When trigonal Sr3Ge6O9N4 (P3, trigonal) is calculated with r²SCAN, the atomic volume is 14.6 Å³/atom.
We ran r²SCAN on cubic Ca2Ru2O7 (Fd-3m, cubic) and found that its atomic volume is 12.1 Å³/atom.
When trigonal Ca2Bi2Se5 (P-3m1, trigonal) is calculated with HSE06, the atomic volume is 29.2 Å³/atom.
When SrIrBe (P4/nmm) is calculated with vdW-DF3-opt2, the atomic volume is 24.1 Å³/atom.
We ran r²SCAN on orthorhombic Ti2ZnN (Cmcm, orthorhombic) and found that its atomic volume is 12.6 Å³/atom.
When spinel MnO2 is calculated with r²SCAN+U, the atomic volume is 10.9 Å³/atom. When MnO2 (P42/mnm) is measured, the volume is 9.30 Å³/atom (diffraction).
When monoclinic Bi4MgO9 (P2/c, monoclinic) is calculated with r²SCAN, the atomic volume is 14.2 Å³/atom.
We ran r²SCAN+rVV10 on rhombohedral CdGa4Sb4S (R3m, rhombohedral) and found that its atomic volume is 27.8 Å³/atom.